First-principles data

| formula | symmetry | system | functional | remark | result | expt. |
|---|---|---|---|---|---|---|
| HfNbMoS6 | R3 | - | DFT-LDA | not the ground state | density of states within about 0.2 eV of the Fermi level 0.542 states/eV per atom; largest spin moment on one atom 0.000 μB | - |
| TiAlO3 | Pnma, No. 62 | (001) in-plane biaxial strain of +1.5% | r²SCAN | - | volume 9.1 Å³/atom | - |
| WTe2 | P-6m2 | -0.5% biaxial strain in the (0001) plane | rev-vdW-DF2 | - | volume 25.8 Å³/atom | - |
| Sc2Al | P63/mmc | - | GGA-PBEsol | - | volume 20.7 Å³/atom | - |
| Hg5Se4Te | R3m, No. 160 | (0001) in-plane biaxial strain of -3% | Stillinger-Weber (force field) | - | energy relative to the unstrained cell 12.76 meV/atom; mean in-plane stress, positive in tension -2.366 GPa | - |
| boron antimonide | P42/mnm, No. 136 | +1.2% [110]/[001] shear strain | HSE | - | theoretical smallest direct gap 1.342 eV; hole mass (harmonic mean over directions) 0.269 m_e; energy relative to the unstrained cell 0.670 meV/atom; shear stress 0.948 GPa | - |
| carbon bisulfide | Cmce, No. 64 | - | HSE06+D3 | - | density 1.429 g/cm³; mean distance to the nearest neighbour 1.542 Å; lattice constant a 6.614 Å; lattice constant b 5.558 Å; mean distance from the S site to its first shell of neighbours 1.542 Å | density = 1.554 g/cm³, a = 6.344, b = 5.524, c = 8.997 Å (single crystal, 143 K, single-crystal X-ray diffraction, on the paper's own axes) |
| Y4FeRuCo2 | Pm | - | HSE | doubtful | volume 22.5 Å³/atom | - |
| HfGeSi2O8 | Pm, No. 6 | - | DD-r2SCANH | - | theoretical band gap 4.77 eV | - |
| Au4Sn2BiSb | Cccm, No. 66 | - | PET-MAD-S 1.6 (machine-learned potential) | - | transverse speed of sound in a polycrystal 0.973 km/s; elastic Debye temperature 114.7 K | - |
| Fe5Co2Pd | I-4m2, No. 119 | - | MACE-MPA-0 (machine-learned potential) | - | lowest optical phonon at the zone centre (negative if imaginary) 130.2 cm⁻¹ | - |
| InSb2Se4 | C2/m, No. 12 | C2/m atomic arrangement with 47% mixed pairs | MACE-MPA-0 (machine-learned potential) | doubtful: it includes the strain energy of another functional's geometry | formation energy -0.30 eV/atom | - |
| Hf6SnSi | Pm-3, No. 200 | - | HSE | - | volume 20.8 Å³/atom | - |
| phenacite-type trigermanium tetranitride | - | - | GGA-PBEsol | - | volume 12.6 Å³/atom | - |
| Cu5Al4 | I4/mmm | -3% uniaxial strain along [100], other dimensions held | WC | - | density of states within about 0.2 eV of the Fermi level 0.305 states/eV per atom | - |
| HfGeSn2Se8 | P-1 | - | rVV10 | - | formation energy -0.43 eV/atom | - |